At the the relaxation of a second structure type (r²SCAN+rVV10) level, chalcopyrite CuInSe2 (space group I-42d) shows a DFT Eg(α-NaFeO₂ type) − Eg(original phase) of 0.00 eV and a volume difference of the α-NaFeO₂-type polymorph relative to the original structure of -17.6 %. At the DFT-r2SCAN level, ScO₂H (space group R3̄m, rhombohedral) shows a shear modulus G of 51 GPa and an E of 139 GPa. At the PBEsol+DMFT at 600 K with a fixed double counting, paramagnetic level, Heusler Ni₂MnSn shows a paramagnetic DMFT band gap of 0.0 eV, a largest unscreened (instantaneous) local moment along one axis within DMFT of 3.73 Bohr magnetons and a largest screened local moment along one axis from paramagnetic DMFT of 3.60 Bohr magnetons. According to DFT-HSE06, Sr₂FePtO₆ (space group R3̄, rhombohedral) has a calculated minimum direct band gap of 0.50 eV, a theoretical density of 7.17 g cm⁻³ and a signed distance to the hull of all other phases (positive above) of 52 meV per atom. At the r²SCAN+rVV10 level, a (101̄0) slab of Ca(OH)Cl (calcium hydroxychloride) (space group P6₃mc, hexagonal) shows a surface energy of 0.57 J/m². According to r²SCAN+DMFT at 600 K with a fixed double counting, paramagnetic, V3GaC (space group Cmcm) has a paramagnetic DMFT band gap of 0.0 eV, a DMFT quasiparticle mass enhancement m*/mb of 1.24, a DMFT Sommerfeld coefficient Cel/T per formula unit of 7.1 mJ/(mol K²), a largest unscreened (instantaneous) local moment along one axis within DMFT of 1.80 Bohr magnetons and a largest screened local moment along one axis from paramagnetic DMFT of 0.12 Bohr magnetons. At the DFT-HSE06 level, LiAlGeS₄ (space group I4̄, tetragonal) shows a calculated minimum direct band gap of 4.27 eV. According to DFT-r2SCAN, Zr3Cr2Ga6 (space group Pmmn) has a total magnetic moment per atom of 0.00 μ_B/atom. At the DFT-r2SCAN level, B1 lithium hydride shows a theoretical density of 0.82 g cm⁻³, a signed distance to the hull of all other phases (positive above) of -126 meV per atom and a cohesive energy of 2.42 eV per atom. In experiments on LiH (Fm-3m), the density is 0.78 g/cm³ (cubic, 298 K) and the cohesive energy is 112.1 kcal/mol. At the DFT-r2SCAN level, LaNi (space group Cmcm, orthorhombic) (nonmagnetic calculation) shows a K0 of 54 GPa. According to r²SCAN+U, Mn₃(PO₄)₂ (manganese(II) phosphate) (space group P2₁/c, monoclinic) has a volume of 12.1 Å^3/atom. When it is measured, the volume is 12.00 Å³/atom (diffraction). According to DFT-r2SCAN, the (110) surface of Li2AgF6 (space group P42/mnm) has a surface energy of 0.38 J/m². According to DFT-r2SCAN, Ca₂As (space group I4/mmm, tetragonal) has a K0 of 41 GPa. At the DFT-r2SCAN level, CaCu₃Co₄O₁₂ (space group Im3̄, cubic) shows a shear modulus G of 112 GPa and an E of 289 GPa. At the DFT-r2SCAN level, CuCrZrSe4 (space group Imma) shows a total magnetic moment per atom of 0.00 μ_B/atom. According to vdW-DF3-opt2, PdSeO₃ (palladium selenite) (space group P2₁/m, monoclinic) has a total magnetic moment per atom of 0.00 μ_B/atom. According to DFT-r2SCAN, Sc₆Te₂Se (space group C2/m, monoclinic) has a K0 of 74 GPa. According to DFT-r2SCAN, rock-salt strontium sulfide has a K0 of 52 GPa. In the lab, SrS (Fm-3m) shows a bulk modulus of 58 GPa. According to DFT-r2SCAN, Cd₂SnO₄ (cadmium stannate) (space group Pbam, orthorhombic) has a K0 of 156 GPa. At the r²SCAN+DMFT at 600 K with a fixed double counting level, CoNi₄Be (space group P4/mmm, tetragonal) shows a smaller of the magnetic-ion shares of the valence and conduction band edge states in DMFT, taken as 0 when no gap exists or a wide band sets it of 0.00 % and a mean persistent Co moment (DMFT) of 0.91 Bohr magnetons. According to DFT-r2SCAN, NaIrS2 (space group R-3m) has a theoretical density of 6.53 g cm⁻³, a signed distance to the hull of all other phases (positive above) of 16 meV per atom and a cohesive energy of 4.38 eV per atom. At the r²SCAN+rVV10 level, L21 Ni₂ZnGe shows a shear modulus G of 45 GPa and an E of 126 GPa. According to r²SCANh, CaZnO₂ (space group Pnma, orthorhombic) has a volume of 11.8 Å^3/atom. At the DFT-HSE06 level, Ba2InGaO5 (space group Imma) shows a calculated VBM–CBM gap of 2.91 eV. At the DFT-r2SCAN level, LiCu2PS4 (space group I-42m) shows a shear modulus G of 29 GPa and an E of 77 GPa. According to DFT-HSE06, SrBe₃O₄ (space group P6̄2c, hexagonal) has a calculated minimum direct band gap of 5.73 eV and a calculated energy gap including spin-orbit interaction of 5.71 eV. At the r²SCAN+U level, a (100) slab of Mg₃₀NbVO₃₂ (space group P4/mmm, tetragonal) shows a surface energy of 1.03 J/m². According to r²SCAN+rVV10, stannite Cu₂CdSiTe₄ has an E_f of -0.20 eV per atom. At the r²SCAN0 level, β-Ca2SiO4 (space group P21/c) shows a volume of 12.1 Å^3/atom. In the lab, it shows a volume of 12.33 Å³/atom (diffraction). At the r²SCAN+rVV10 level, Ra₅Sb₂O₂ (space group P4/mmm, tetragonal) shows a shear modulus G of 15 GPa and an E of 40 GPa. According to DFT-r2SCAN, a (100) slab of Y₃ZnN (space group Pnma, orthorhombic) has a surface energy of 1.36 J/m². According to r²SCAN+rVV10, ordered GaSb₀.₅P₀.₅ (space group P4̄m2, tetragonal) has a theoretical density of 5.05 g cm⁻³ and a cohesive energy of 3.39 eV per atom.